Calculated properties

crystal & space group & method & remark & ω_max(Γ) [cm⁻¹] & measured \\
\hline
rock salt ScN & Fm-3m & MS2 & without LO-TO splitting & 339 & ScN (Fm-3m): highest zone-centre phonon = 340.7 cm⁻¹ (film, spectroscopic ellipsometry) \\
HfAlC2 & P4/mmm & PET-OMat-S (machine-learned potential) & without LO-TO splitting & 688 & - \\
KAl4O6I & P6/mmm & PBEsol & without LO-TO splitting & 1070 & - \\
LuNi2B2Ge & I4/mmm & MACE-MPA-0 (machine-learned potential) & doubtful: it relaxed to a cell whose proportions differ from the given one's by over 8%; without LO-TO splitting & 517 & - \\
In2GaPAs2 & I-4m2 & LDA & without LO-TO splitting & 320 & - \\
SrCo2 & Fd-3m & LDA & without LO-TO splitting & 180 & - \\
Sn2NCl & P-4m2 & PBEsol & without LO-TO splitting & 437 & - \\
Y4Sc2InBN8 & Pm & PET-OMat-S (machine-learned potential) & without LO-TO splitting & 1652 & - \\